Measurements on Ba2BiInS5 (Cmc21) find a = 4.253, b = 18.252, c = 12.685 Å (293 K, diffraction, on the paper's own axes).
Task: estimate the r²SCAN result for Ba2BiInS5 in Cmc21.
Answer: lattice constant b 18.510 Å and lattice constant c 12.899 Å

Task: estimate the r2SCAN+D3 result for Ruddlesden-Popper distrontium titanate in I4/mmm (remark: the highest polar mode's).
Answer: TO phonon at Γ 557 cm⁻¹

Task: estimate the HSE06+D3 result for orthorhombic BaDy$_2$CuO$_5$ in Pnma (remark: in its own antiferromagnetic order; 4f moments left out).
Answer: magnetic moment 0.00 μB per atom

When Sr(OH)2 (Pnma) is measured, the formation enthalpy is -959.4 kJ/mol (298 K).
Q: What does GGA-PBE give for orthorhombic strontium dihydroxide in Pnma?
A: The formation energy is -1.83 eV per atom.

Measurements on NiSi (Pnma) find a formation enthalpy of -86.3 kJ/mol.
Q: What does RPBE give for MnP-type NiSi in Pnma?
A: The formation energy is -0.46 eV per atom.

Experimentally, Fe3Ga (Fm-3m) has a = 5.812 Å.
Task: estimate the r2SCANh result for D03 Fe$_3$Ga.
Answer: lattice constant a 5.856 Å

When Hg3Se2Br2 (C2/m) is measured, the volume is 28.79 Å³/atom (diffraction).
Task: estimate the revPBE+D3 result for Hg3Se2Br2 in C2/m.
Answer: volume 28.4 Å³ per atom

Measurements on CaSe (Fm-3m) find a band gap of 3.85 eV (NaCl type, single crystal, 2 K, indirect, X conduction band to Γ valence band).
Task: estimate the PBE0 result for rock-salt CaSe in Fm-3m.
Answer: calculated band gap 3.69 eV

Q: What does BEEF-vdW give for GdAgGe in P-62m?
A: The longitudinal speed of sound is 3.93 km/s, the transverse speed of sound is 2.28 km/s and the Debye temperature is 268 K.

Task: estimate the r²SCAN result for cubic GdRh$_2$ in Fd$\bar{3}$m.
Answer: volume 17.7 Å³ per atom

Task: estimate the revPBE result for CoPt3 in Pm-3m.
Answer: bulk modulus 218 GPa

Q: What does r²SCAN give for GdRh in Pm-3m?
A: The spin moment of Gd is 7.10 μB and the spin moment of Rh is 0.38 μB.

Experimentally, ZnCr2Se4 (Fd-3m) has an optical gap of 1.28 eV (spinel, optical measurement).
Task: estimate the PBE0 result for ZnCr2Se4 in Fd-3m (on the r2SCAN structure).
Answer: calculated band gap 1.83 eV

Q: What does LC-ωPBE give for orthorhombic NaBaP$_3$O$_9$ in P2$_1$2$_1$2$_1$ (using the r²SCAN-relaxed structure)?
A: The calculated least direct gap is 13.24 eV.

Q: What does revPBE give for hexagonal EuIn$_2$As$_2$ in P6$_3$/mmc?
A: The longitudinal speed of sound is 3.50 km/s, the transverse speed of sound is 2.05 km/s and the Debye temperature is 219 K.

Task: estimate the revPBE+D3 result for CaMn2O4 in Pbcm.
Answer: calculated band gap 1.55 eV

Q: What does r2SCAN+U with independent particles and HSE06's gap, where absorption reaches 1 per μm give for Fe2BP3O12 in P63/m (on the r2SCAN+U structure)?
A: The calculated optical gap is 4.15 eV.

Task: estimate the PBE+U result for α-KLuW.
Answer: highest phonon at Γ with LO-TO splitting 904 cm⁻¹

Q: What does r2SCAN+D3 give for blue bronze K$_3$Mo$_{10}$O$_{30}$?
A: The magnetic moment is 0.00 μB per atom.

In experiments on MgS (F-43m), a = 5.62 Å (zincblende).
Task: estimate the GGA-PBEsol result for MgS in F-43m.
Answer: lattice constant a 5.652 Å

Task: estimate the r2SCAN+D4 result for cubanite (CuFe$_2$S$_3$).
Answer: isotropic shear modulus 25.2 GPa, isotropic Young's modulus 67.6 GPa, isotropic Poisson's ratio 0.344, elastic constant C11 116 GPa, elastic constant C12 48.5 GPa and elastic constant C13 50.4 GPa

In the lab, TbN (Fm-3m) shows a volume of 15.01 Å³/atom (diffraction).
Q: What does vdW-DF3-opt2 give for TbN in Fm-3m?
A: The volume is 14.8 Å³ per atom.

Experimentally, CaF2 (Fm-3m) has a zone-centre TO phonon of 261 cm⁻¹.
Q: What does OFR2 give for fluorite calcium difluoride?
A: The TO phonon at Γ is 258 cm⁻¹.

Task: estimate the PBE+D3 result for topaz-OH (Al$_2$SiO$_4$(OH)$_2$) in Pnma.
Answer: volume 8.2 Å³ per atom